First-principles data

B2 Ga2 N3 Sb1 (space group R3m)
functional: rev-vdW-DF2
formation energy from the elements: -0.35 eV per atom

As2 C1 Cs1 K1 (space group Cm), (1,1) superlattice
functional: DFT-HSE06
V/N: 37.7 Å^3/atom

beta-Sn (space group I41/amd)
functional: OFR2
electronic density of states near the Fermi level (within about 0.4 eV): 0.477 states/eV per atom

CaIrO3 (space group Cmcm)
functional: DFT-HSE06
V/N: 11.3 Å^3/atom
measured: volume 11.29 Å³/atom (2 K, diffraction)

Pd1 Pt1 Si1 (space group P63mc)
functional: DFT (LDA)
electronic density of states near the Fermi level (within about 0.4 eV): 0.300 states/eV per atom

HfZrCS (space group P-6m2)
functional: PET-OMAD-S (machine-learned potential)
V/N: 14.8 Å^3/atom

Hf2 Ru1 (space group P4/mmm)
functional: DFT-PBEsol
electronic density of states near the Fermi level (within about 0.4 eV): 0.723 states/eV per atom

Ge1 Sc2 Te1 (space group R-3m)
functional: GAM
electronic density of states near the Fermi level (within about 0.4 eV): 0.325 states/eV per atom

Cl1 Cr1 S1, 2D slab, 180°-twisted bilayer, Cl-on-Cl stacking
functional: r2SCAN+rVV10
remark: doubtful
VBM depth below vacuum: 7.01 eV

Bi2 Cs3 K2 Rb1 (space group P3m1)
functional: DFT (LDA)
electronic density of states near the Fermi level (within about 0.4 eV): 0.872 states/eV per atom

Ag1 Au1 Bi2 Cu1 In1 (space group Pmm2), (1,1) superlattice
functional: PBEsol+D3
electronic density of states near the Fermi level (within about 0.4 eV): 0.354 states/eV per atom

LaNi2Pb (space group Pmma)
functional: WC
electronic density of states near the Fermi level (within about 0.4 eV): 0.768 states/eV per atom

As1 Ca1 P1 Rb2 Sr1 (space group Pmm2), (1,1) superlattice
functional: BEEF-vdW
shear sound speed (polycrystalline): 1.786 km/s
θ_D from elastic constants: 177.5 K

N2 Ru1 (space group Pnnm)
functional: DFT-r2SCAN
K_0: 310 GPa
measured: bulk modulus 330 GPa (equation of state)

Cu1 In1 S1 Se1 (space group Pmm2), (1,1) superlattice
functional: PET-MAD-S 1.6 (machine-learned potential)
θ_D from elastic constants: 244.4 K

Ba1 Co1 Ge1 Sr1 (space group Pm), (1,1) superlattice
functional: vdW-DF2
remark: doubtful: it includes the strain energy of another functional's geometry
formation energy from the elements: -0.23 eV per atom

F1 Sc1 Se1 (space group P4/nmm)
functional: TASK
m_h* (harmonic average over directions): 0.475 m0

C1 N2 Ti3 Zr3 (space group P-31m), (2,2) superlattice
functional: HLE17
electronic density of states near the Fermi level (within about 0.4 eV): 0.817 states/eV per atom
spin polarization ratio near the Fermi energy: -14.40 %
largest atomic spin magnetic moment: 0.366 μB

Cu4 Mg1 Pd6 Zn1 (space group P-3m1), (2,2) superlattice
functional: SevenNet-l3i5 (machine-learned potential)
formation energy from the elements: -0.35 eV per atom

Cu2InGaO4 (space group R-3m), 2 + 2 superlattice
functional: DFT-PBEsol
remark: doubtful
m_h* (harmonic average over directions): 2.683 m0

K2BrCl (space group P4/nmm), 2 + 2 superlattice
functional: DFT-PBEsol
V/N: 32.9 Å^3/atom

Sc2 Te3 (space group I41md)
functional: WC
remark: doubtful
m_h* (harmonic average over directions): 1.464 m0

Co1 Ge2 (space group I4/mcm)
functional: DFT-HSE06
electronic density of states near the Fermi level (within about 0.4 eV): 0.277 states/eV per atom

Co1 Ru2 Sb1 (space group P4/mmm)
functional: DFT-PBEsol
remark: not the ground state
V/N: 14.2 Å^3/atom

BaSrHgSn (space group P4/mmm), 1 + 1 superlattice
functional: MS-PBEl
remark: doubtful: it includes the strain energy of another functional's geometry
formation energy from the elements: -0.63 eV per atom

Hg1 Se2 Sn1, 2D slab, bilayer, parallel stacking, Se over Sn
functional: r2SCAN+D3(BJ)
remark: doubtful
VBM depth below vacuum: 4.25 eV

Mg3 S2 Te2 Zn1 (space group Pmm2)
functional: DFT-PBEsol
V/N: 26.4 Å^3/atom

Co2 Ge1 Si1 (space group Pm), (4,4) superlattice
functional: SCAN+rVV10
electronic density of states near the Fermi level (within about 0.4 eV): 0.522 states/eV per atom

Nb3 Si2 Ti3 (space group Pmm2), (1,1) superlattice
functional: TPSS
V/N: 16.0 Å^3/atom

NiAs-type AlAs
functional: DFT-r2SCAN
mass per unit volume: 4.681 g/cc
avg. NN distance r_NN: 2.625 Å
lattice parameter along the a axis: 3.754 Å
c-axis length: 5.923 Å
avg. distance from As to its 6 NNs: 2.625 Å
measured: AlAs (F-43m): density 3.79 g/cm³ (298 K)

Ba2 Mg1 Se4 Sr1 (space group P2/m)
functional: DFT-HSE06
theoretical energy band gap: 2.72 eV

Cu2 In2 Pd1 Pt1 Zr2 (space group Pmmm), (2,2) superlattice
functional: optPBE-vdW
electronic density of states near the Fermi level (within about 0.4 eV): 0.452 states/eV per atom